Formula & Space group & System & Method & Remark & Cell volume per atom [Å3/atom] & experiment \\
\hline
V4Pd & Fmmm & - & SevenNet-l3i5 (machine-learned potential) & - & 13.8 & - \\
Ge8S3Se4Te & P4/mmm & - & r2SCAN & - & 21.9 & - \\
Mn5Al6 & Immm & - & r2SCAN & - & 14.2 & - \\
InGa₆P₃Sb₄ & R3m & - & r2SCAN & - & 25.9 & - \\
HfTa₂CrC₃ & R3m & - & r2SCAN & doubtful: a missing or small moment may come from starting with too little spin, or none & 11.9 & - \\
TaSnSe₂ & P6₃/mmc & - & rev-vdW-DF2 & - & 24.2 & - \\
Pb₂SiGe₂ & Cm & +2% uniaxial strain along [100] & PBEsol & - & 28.7 & - \\
Cd₃HgSe₄ & Pm & -2.4% biaxial strain in the (100) plane & PBEsol & - & 27.5 & - \\
CdZn5Se4Te2 & P31m & +1.6% biaxial strain in the (0001) plane & PBEsol & - & 25.7 & - \\
Ti₃Co₄Pt & R3̄m & - & PET-OMat-S (machine-learned potential) & - & 12.9 & - \\
CaHfSiGeO₇ & P1 & - & r2SCAN & - & 12.8 & - \\
Hf₅Ru₄Co & P4/mmm & - & HSE12s & - & 16.6 & - \\
Fe2Pt7 & P-31m & - & MACE-MPA-0 (machine-learned potential) & - & 15.0 & - \\
VTe2 & R3m & - & rev-vdW-DF2 & - & 24.9 & VTe2 (C2/m): volume 24.47 Å³/atom (diffraction) \\
double perovskite Sr₂CoNbO₆ & Fm3̄m & - & PBEsol & - & 11.5 & - \\
YCuGe & P6̄m2 & - & rVV10 & - & 19.6 & - \\
C34H42N6NiS4 & P-1 & at 3 GPa & LDA & doubtful: the cell isn't fully relaxed & 8.0 & C34H42N6NiS4 (P-1) at ambient pressure: volume 10.96 Å³/atom (296 K, diffraction) \\
Zr₂TiVS₈ & P3̄m1 & - & rev-vdW-DF2 & - & 20.1 & - \\
BF₂ & P2₁/c & at 0.5 GPa & rev-vdW-DF2 & - & 12.5 & BF2 (P21/c) at ambient pressure: volume 14.07 Å³/atom (diffraction) \\
AgPt7 & R-3m & at 5 GPa & r2SCAN & - & 15.2 & - \\
BaMg2AgSi & I4mm & +2% biaxial strain in the (001) plane & PET-OMAD-S (machine-learned potential) & - & 25.0 & - \\
Pb₄SnSe₂Te₃ & Imm2 & +3% biaxial strain in the (010) plane & PBEsol & - & 32.8 & - \\
Ir₄HgIn₃ & P4/mmm & - & PBEsol & - & 16.5 & - \\
LaYAl₂O₆ & P3̄m1 & - & PBEsol & - & 12.5 & - \\
AuSnBi & P4̄3m & - & PBEsol & - & 26.5 & - \\
Cu₂ZnGeSTe₃ & Amm2 & - & PET-OMat-S (machine-learned potential) & - & 25.6 & - \\
B8 MgTe & - & -1% uniaxial strain along [1-100] & PBEsol & - & 25.7 & unstrained MgTe (P63mc): volume 33.00 Å³/atom (diffraction) \\
quaternary Heusler MnRhCoSn & F4̄3m & - & MACE-MPA-0 (machine-learned potential) & - & 14.7 & - \\
Pd₆Au₅Ag & P2/m & - & EAM (force field) & - & 15.8 & - \\
TaNb₂WTe₈ & P6̄m2 & - & r²SCAN+rVV10 & - & 27.1 & - \\
Ni2AgAl5 & P2 & - & EAM (force field) & - & 15.5 & - \\
In3AlP2As2 & Cmm2 & - & PET-OMat-S (machine-learned potential) & - & 26.4 & - \\